## Ag$_{3}$Bi (Pm$\bar{3}$m)
PBE results
remark: doubtful: differences from other cells or methods may come from unequal k-meshes, smearings or other settings
lowest q = 0 optical phonon frequency ν$_{opt}$ (minus sign if imaginary): 60.46 cm⁻¹

## Hf$_{5}$TaN$_{6}$ (Amm2), (001) biaxial strain, ε = -1.6%
PBE results
mean density of states in a window of roughly ±0.4 eV centred on E$_{F}$: 0.267 states/eV per atom
mean in-plane normal stress in the tension-positive convention: -10.29 GPa

## Cu$_{3}$Mn$_{2}$SbO$_{6}$ (C2/m)
PBE+U results
net spin moment: 0.0 μB/atom

## Fe4SnSi3 (R3)
PET-OMat-S (machine-learned potential) results
bulk modulus: 151 GPa

## C15 LaNi$_{2}$ (Fd$\bar{3}$m), (001)-plane biaxial strain: -4.5%, cell clamped out of plane
PBE results
lowest q = 0 optical phonon frequency ν$_{opt}$ (minus sign if imaginary): 112.1 cm⁻¹

## NbPtTe$_{4}$ (C2/m)
r2SCAN results
mean density of states in a window of roughly ±0.2 eV centred on E$_{F}$: 0.608 states/eV per atom

## Ru$_{2}$FeSn (Fm$\bar{3}$m)
r2SCAN results
C$_{12}$: 168.0 GPa
C$_{44}$: 122.8 GPa
highest spin magnetic moment among all atomic sites: 3.350 μB
Poisson's ratio (Voigt–Reuss–Hill average): 0.299
longitudinal wave speed c$_{L}$ in a polycrystal: 5.776 km/s
transverse sound velocity v$_{t}$ of the polycrystalline aggregate: 3.090 km/s
measured: ordered moment 3.16 μB (for Fe, at 15 K, by neutron diffraction, on a powder)

## HfWTi$_{2}$O$_{8}$ (C222), (001) biaxial strain, ε = +1%
PBEsol results
volume per atom: 12 Å3/atom

## SnSe, sheet, +2% biaxial strain in its plane
PBEsol results
remark: doubtful
hole effective mass (harmonic mean over directions): 0.128 m₀

## hexagonal close-packed Ir, (0001) biaxial strain, ε = -1%
PBEsol results
mean density of states in a window of roughly ±0.2 eV centred on E$_{F}$: 1.139 states/eV per atom
average electron speed at the Fermi level: 5.708 10⁵ m/s
E$_{strain}$: 6.017 meV per atom
mean in-plane normal stress in the tension-positive convention: -6.737 GPa

## TiO (P42/mmc), at 10 GPa
LDA results
lattice parameter a: 3.060 angstrom
c lattice constant: 4.799 angstrom
calculated density: 4.721 g cm⁻³
⟨d$_{NN}$⟩: 1.944 angstrom
measured: TiO (fcc, Fm-3m) at ambient pressure: density 4.95 g/cm³

## HfSnO4 (Cmmm)
PBE results
first-shell Sn bond distance (max.): 2.100 angstrom

## Ti$_{3}$SiO$_{8}$ (C2/m), (001) biaxial strain, ε = +1%
GW (G0W0@PBE) results
calculated lowest direct band-gap energy E$_{dir}$: 2.820 eV

## WC-type VC
PBE results
net spin moment: 0.3 μB/atom

## CuIn$_{4}$AuSn$_{4}$ (C2), (001)-plane biaxial strain: +1.5%, cell clamped out of plane
PBEsol results
mean in-plane normal stress in the tension-positive convention: 1.815 GPa

## NbWSe$_{3}$Te (P3m1), (0001) biaxial strain, ε = +1.5%
PBE+D3(BJ) results
volume per atom: 22 Å3/atom

## MnPd3B2C2 (P-6m2)
SevenNet-l3i5 (machine-learned potential) results
heat of formation: 0.3 eV/atom

## Sn3ZrS4Se4 (P-3m1), on the lattice of Sn3GeS4Se4
rev-vdW-DF2 results
electron effective mass: 0.44 m₀

## PtPd (Pm$\bar{3}$m)
PBEsol results
volume per atom: 15 Å3/atom

## Cu$_{2}$MnBr$_{6}$, ultrathin sheet, both in-plane lattice constants changed by +0.75%
LDA results
highest spin magnetic moment among all atomic sites: 3.218 μB

## ScTaN2 (P63/mmc), +2.25% shear strain between [11-20] and [0001]
MACE-MPA-0 (machine-learned potential) results
E$_{strain}$: 3.198 meV per atom
shearing stress (τ): 4.199 GPa

## Y2CoBiAs (P63/mmc)
PBE results
net spin moment: 0.2 μB/atom

## Pb2ZrTiO6 (R3m)
r2SCAN+rVV10 results
hole effective mass (harmonic mean over directions): 0.655 m₀

## MoWTe4, sheet, -1.5% biaxial strain in its plane
LDA results
E$_{strain}$: 6.081 meV per atom
average in-plane stress (tensile positive): -1.864 N/m

## wurtzite MgO (P6$_{3}$mc), (11$\bar{2}$0) biaxial strain, ε = +3%
PBE0@PBE results
calculated band gap E$_{g}$: 5.7 eV
measured: unstrained MgO (Fm-3m): band gap 7.6 eV

## MnFe$_{3}$ (P2/m)
MEAM (force field) results
lowest q = 0 optical phonon frequency ν$_{opt}$ (minus sign if imaginary): 112.6 cm⁻¹

## La$_{3}$Y$_{3}$TaNbO$_{14}$ (P1), (001)-plane biaxial strain: +1.6%, cell clamped out of plane
SCAN results
hole effective mass (harmonic mean over directions): 2.010 m₀

## GaInBi2 (P3m1)
PBE results
remark: doubtful
mean density of states in a window of roughly ±0.2 eV centred on E$_{F}$: 0.098 states/eV per atom

## Rh$_{2}$Co$_{3}$Cu$_{3}$Al$_{8}$ (Pmm2), +2.25% shear deformation between [100] and [010]
PBEsol results
mean density of states in a window of roughly ±0.4 eV centred on E$_{F}$: 0.351 states/eV per atom
spin polarization near the Fermi level: 3.56 %
highest spin magnetic moment among all atomic sites: 0.384 μB
E$_{strain}$: 2.333 meV per atom
shearing stress (τ): 2.705 GPa

## ZrPtS$_{4}$ (P2/m)
PBE+D3(BJ) results
bulk modulus: 42 GPa

## rock salt AgBr (Fm$\bar{3}$m)
r2SCAN results
C$_{44}$: 7.33 GPa
Poisson's ratio (Voigt–Reuss–Hill average): 0.397
longitudinal wave speed c$_{L}$ in a polycrystal: 3.040 km/s
transverse sound velocity v$_{t}$ of the polycrystalline aggregate: 1.256 km/s
Debye temperature from elastic constants: 146.1 K
measured: C44 7.2 GPa (single crystal, 293 K, ultrasonic), Poisson's ratio 0.401 (treated as isotropic solid), longitudinal speed of sound 3.06 km/s (low temperature, LA phonon velocity near zone centre), Debye temperature 144 K (298 K, calorimetric, fitted to room-temperature data)

## AlGa5P6 (Cm), +1% biaxial strain in the (100) plane
PET-OMAD-S (machine-learned potential) results
volume per atom: 20 Å3/atom